DFT results

amorphous InGaZnO4 (cooled at 270 K/ps), O atom (bonded to 3 Ga and 1 Zn; to 2 Ga without the defect; 3.39 Å from the defect) at an O vacancy holding one H (charge -1; as H on metal; the missing O was bonded to 1 In and 2 Ga; nearest metals Ga at 1.7 Å, Ga at 1.8 Å, In at 2.5 Å, Ga at 3.4 Å and Zn at 3.4 Å)
functional: r²SCAN
remark: not checked against measurements; a learned potential made the glass; metals trap two of the electrons, and in HSE06 such forms are almost never as stable as charge +1; includes a lasting rearrangement of the glass; without the cell's charged background, about 0.2 eV higher per unit of positive charge; with the core hole its sign may differ
initial-state O 1s binding-energy shift (relative to its element's mean in the defect-free film): 0.20 eV
initial-state O 1s binding-energy shift (relative to the same atom without the defect): 0.00 eV

gas-phase reaction SeMe2 + NH3 → SeMe(NH2) + CH4
functional: r2SCAN-D4//ωB97M-V
remark: not checked against measurements; the program warned about an electronic state; the barrier from the reactants' complex may be much higher
activation enthalpy at 298 K (one step, from separated reactants): 332.1 kJ/mol

niobium (Nb) (Im-3m, No. 229), (110) facet, non-reconstructed
functional: r2SCAN+rVV10 on rescaled PBEsol geometries
remark: not checked against measurements
work function: 4.70 eV
experiment: work function 4.63 eV ((110) face)

gas-phase dissociative ionization e⁻ + V(OMe)4 → V(OMe)3⁺ + OCH3 + 2 e⁻
functional: r2SCAN-D4//ωB97X-D3(BJ)
remark: not checked against measurements
thermochemical threshold energy at 0 K: 9.92 eV

gas-phase dissociative electron attachment e⁻ + Al(EtCp) → Al + EtCp⁻
functional: ωB97M-V//ωB97X-D3(BJ)
remark: not checked against measurements
thermochemical threshold energy at 0 K: 2.35 eV

gas-phase DEA reaction e⁻ + CuI → Cu + I⁻
functional: B2GP-PLYP-D3(BJ)//ωB97X-D3(BJ)
remark: not checked against measurements
thermochemical threshold energy at 0 K: -0.16 eV

splitting of SiBrCH3* into CH3* and SiBr* on the tetragonal MoSi2(112) surface with silicon as the outermost layer
functional: rev-vdW-DF2
remark: this method missed its lab check; the surface itself rearranges
activation barrier from the adsorbed reactant: 1.18 eV

amorphous In-Ga-Zn oxide (In:Ga:Zn = 1:3:6), Ga atom (bonded to 4 O; 3.15 Å from the defect) at an O vacancy holding one H (charge +1; as H on metal; the missing O was bonded to 1 In and 2 Zn; nearest metals Zn at 1.9 Å, In at 2.1 Å, Zn at 2.4 Å, Zn at 3.0 Å and Zn at 3.0 Å)
functional: LAK on r2SCAN geometries
remark: such values missed their lab check; a learned potential made the glass
quadrupole coupling C_Q of ⁷¹Ga: 10.8 MHz

the gas-phase dissociative electron attachment e⁻ + GaHMe2 → GaHMe + CH3⁻
functional: PBE0-D3(BJ)//ωB97X-D3(BJ)
remark: not checked against measurements
thermochemical threshold energy at 0 K: 3.21 eV

H_fcc/Ru(0001) at θ_H = 1, N atom (in C6H19N2Si, which has no bond to the surface; bonded to 2 C and Si) of reacted SiMe2(NMe2)2 (turned into C6H19N2Si (with H from the slab, with no bond to the surface)), adsorption density 0.99 nm⁻²
functional: r2SCAN+rVV10
remark: other products may be lower
shortest bond length N-C: 1.45 Å
longest bond length N-C: 1.46 Å
bond length N-Si: 1.69 Å
height above the adsorbate-free surface's top heavy atom: 4.6 Å

the aqueous cleavage of the Si-O bond of SiF3-OSiH3 (a cluster model of SiO2) by F⁻ with NH4⁺, 3 further explicit waters, etchant at 1 mol/L, its parts already together, associative path
functional: ωB97M-V/SMD//B3LYP-D4
remark: this method missed its lab check
Gibbs energy barrier at 25 °C (largest rise from the reactants or any minimum reached first): 36.4 kJ/mol
log10 of the Eyring rate per bond in s⁻¹ (25 °C, 1 mol/L of preassociated etchant): 6.4

alpha-Al2O3 (R-3c), Re on Al's site
functional: r²SCAN
Bader charge of the Re atom (defect charge +4): 3.14 e
Bader charge of the Re atom (defect charge +3): 2.89 e
Bader charge of the Re atom (defect charge +2): 2.60 e
Bader charge of the Re atom (defect charge +1): 2.25 e
Bader charge of the Re atom (defect charge 0): 1.74 e
Bader charge of the Re atom (defect charge -1): 1.16 e

rhodium (Rh) (Fm-3m, No. 225), scandium replacing rhodium at the 60-degree (1/2)⟨110⟩ dislocation, slip vector 1/2⟨110⟩ on (111), line sense along ⟨110⟩, one defect per 8.0 Å of dislocation length
functional: GGA-PBEsol
distance from Sc to its nearest atom (at the core): 2.62 Å
Löwdin charge of Sc (at the core): 0.34 e
distance of its best site from the core's centre: 3.0 Å
excess Voronoi volume of its best site in the clean core: 7.3 %

amorphous In-Ga-Zn oxide (In:Ga:Zn = 2:1:1), O atom (bonded to 1 In, 1 Ga and 2 Zn; 3.67 Å from the defect) at an O vacancy holding one H (charge -1; as H on metal; the missing O was bonded to 1 Ga and 2 Zn; nearest metals Zn at 1.6 Å, Ga at 1.6 Å, Zn at 2.2 Å, Zn at 2.6 Å and In at 3.3 Å)
functional: LAK on r2SCAN geometries
remark: such values missed their lab check; a learned potential made the glass; the structure isn't a minimum in HSE06; it may ionize in a larger cell; metals trap two of the electrons, and in HSE06 such forms are almost never as stable as charge +1
quadrupole coupling C_Q of ¹⁷O: -3.40 MHz

pristine monoclinic HfO2(-111), F atom (in F5W; bonded to W, and to Hf of the surface; one of 2 alike) of reacted WF6 (split into F5W (on Hf and O) and F (on Hf)), adsorption density 0.76 nm⁻²
functional: HSE06 ΔSCF on r2SCAN+rVV10 geometries
remark: not checked against measurements; other products may be lower
core-level F 1s binding-energy shift (relative to F bonded to W in gaseous WF6): -3.88 eV

ReF2 + F⁺ + 2e⁻ channel in the electron ionization of gas-phase ReF3
functional: r2SCAN-D4//ωB97X-D3(BJ)
remark: not checked against measurements
thermochemical threshold energy at 0 K: 22.42 eV

gaseous RuOCl2, name: dichlorooxoruthenium
functional: ωB97M-V//ωB97X-D3(BJ)
remark: not checked against measurements; spin-contaminated
anion vertical detachment energy: 3.33 eV

α-cristobalite SiO2(101) with 4.9 single silanols per nm², band of the O-H stretch of weakly hydrogen-bonded OH bonded to Si (the lower in wavenumber of 2 such; one mode per cell) at the reacting site after the step O-H* + HfCl4 → O-HfCl3* + HCl, 1.6 nm² cell
functional: r2SCAN+rVV10
remark: such values missed their lab check in r2SCAN+rVV10; the product may have lower forms
harmonic wavenumber: 3634 cm-1
harmonic wavenumber with D in place of H: 2647 cm-1

wurtzite AlN co-doped with Zn (16.7% of cation sites) and Zr (16.7% of cation sites), (0001)-oriented film at +3% biaxial strain, single Al32Zn8Zr8N48 special quasirandom structure, monodomain
functional: GGA-PBEsol
remark: not checked against measurements
piezoelectric constant e33: 3.14 C/m²
piezoelectric constant e31: -0.52 C/m²
piezoelectric constant e15: -0.14 C/m²
piezoelectric constant e31,f of a clamped film: -2.50 C/m²

Si36N22C28H54 model of a-SiCN:H at 39 at% H, reaction Si-C + H2 → Si-H + H-C of one molecule with one Si-C bond, at one 1.89 Å Si–C bond selected for a low-energy product, attacked Si coordinated by 1 H, 1 N and 2 C, leaving C by 1 H and 3 Si at 90°, 110° and 146° to that bond
functional: rev-vdW-DF2 on r2SCAN+rVV10 geometries
remark: not checked against measurements; the glass is a bond-switching model
energy of the molecule beside the bond before it reacts (relative to the free gas and the empty glass): -0.13 eV

InF3 surface with (01-12) orientation, ligand transfer F* + Hacac → acac* + HF, which hands acac to a top In atom (originally bonded to 6 F), in-plane supercell area: 1.17 nm2
functional: RPBE//r2SCAN+rVV10
remark: r2SCAN+rVV10 missed its lab check on barriers; the barrier may be largely the molecule's release from another site; the product has a lower form
overall barrier (largest rise from any state to a later one, desorption included): 1.20 eV

reaction O2* → 2 O* on Ni/Si-terminated NiSi(010) (axes b < a < c)
functional: RPBE//rev-vdW-DF2
remark: it probably has a faster way to split; no saddle was found on the path
energy of the proposed path's top above the adsorbed reactant: 0.00 eV
energy of the proposed path's top relative to the gas-phase reactant: -2.56 eV

wurtzite Al0.75Sc0.25N with Y on 4.17% of the cation sites, stress-free, one quasi-random Al34Sc12Y2N48 cell, single domain
functional: r2SCAN+rVV10
remark: not checked against measurements
elastic constant C11: 314 GPa
elastic constant C12: 147 GPa
elastic constant C13: 129 GPa
elastic constant C33: 240 GPa
elastic constant C44: 100 GPa

5-cation-layer CeO2(111) slab (fluorite, Fm-3m) in vacuum, double-sided H2O adsorption, 3 per side per 51 Å² cell
functional: one-shot HSE06 on r2SCAN+rVV10 orbitals and geometries
remark: not checked against measurements; sensitive to the arrangement of H; one-shot gaps come out too wide in this compound; the k-mesh can miss a band edge
electron affinity (face with the higher vacuum level): 2.70 eV
electron affinity (face with the lower vacuum level): 2.27 eV
computed band gap (counting any surface states): 4.40 eV